BN (space group Fmm2) | LDA | calculated direct gap Eg,dir 4.416 eV [observed: BN (hexagonal (layered), P63/mmc): smallest direct gap 6.42 eV (film, 300 K, photocurrent excitation spectroscopy)]